Al2 Ir2 Mn1 Ni1 Sc2 (space group P-4m2)
functional: LDA
calculated band gap: 0.0 eV

Al3 In2 N8 Y3 (space group P2/m), on the lattice of Y3Sc3In2N8
functional: DD-RSH-CAM
calculated band gap: 2.5 eV

Ag4 Cu4 Rh1 (space group I4/mmm)
functional: optB88-vdW
calculated band gap: 0.0 eV

Cu1 S7 Sc3 Si1 (space group P6_3), +2.25% shear strain between [1-100] and [11-20]
functional: HSE06
calculated band gap: 2.6 eV

In1 V3 (space group Cmcm)
functional: HISS+SOC
calculated band gap: 0.0 eV
measured: In1 V3 (phase not stated): band gap = 0 eV (a metal, no gap)

B2 W1 (space group R-3m)
functional: r2SCAN+SOC
calculated band gap: 0.0 eV
measured: B2 W1 (P63/mmc): band gap = 0 eV (metallic, no gap)

L12 VCo3, +2.4% biaxial strain in the (001) plane
functional: HSE06
calculated band gap: 0.0 eV

Ca1 H1 Mg1 P1 (space group P6_3mc)
functional: RS-DDH
calculated band gap: 2.1 eV

H8 Si1 (space group I-4m2), at 2 GPa
functional: GW (G0W0@r2SCAN)
calculated band gap: 10.4 eV

Ca1 K2 Se2 (space group P-3m1), +0.8% biaxial strain in the (10-10) plane
functional: RS-DDH
calculated band gap: 3.4 eV

In2 Pd1 Rh1 (space group P4/mmm), started as P4/mmm (form 2)
functional: PBEsol
calculated band gap: 0.0 eV

Ge2Si3C2 (space group R3m), at 4.5 GPa
functional: r2SCAN
calculated band gap: 0.0 eV

H8N2ClF (space group F-43m), at 5 GPa
functional: WC
calculated band gap: 6.1 eV

C4H8N2O3 (space group P2_1), at 1 GPa
functional: DSH
calculated band gap: 8.5 eV
measured: C4H8N2O3 (P21) at ambient pressure: optical gap = 4.95 eV (powder, 300 K, optical absorption onset)

B2 In5 N8 Sc1 (space group P3m1)
functional: r2SCANh
calculated band gap: 1.1 eV

CaFe2C2 (space group I4/mmm), at 6 GPa
functional: HSE06
calculated band gap: 0.0 eV

Ag1 Li8 (space group I4/mmm)
functional: BEEF-vdW
calculated band gap: 0.0 eV

Ca2 Pt1 Rh3 (space group R-3m)
functional: HSE06
calculated band gap: 0.0 eV

Au4 Sb4 Sr1 (space group I4/m), on the lattice of SrAu4Bi4
functional: HSE06
calculated band gap: 0.0 eV

Ba3 Sn5 (space group Cmcm)
functional: PBEsol+D3(BJ)
calculated band gap: 0.0 eV

As1 Au2 Se1 (space group R-3m), on the lattice of Au2SbSe
functional: HSE12s
calculated band gap: 0.0 eV

Cd1 Pd6 (space group R-3)
functional: HSE06
calculated band gap: 0.0 eV

Mo5 Sb4 (space group I4/m)
functional: r2SCAN
calculated band gap: 0.0 eV

Ca1 O7 V2 Zn1 (space group C2)
functional: HSE06
calculated band gap: 4.5 eV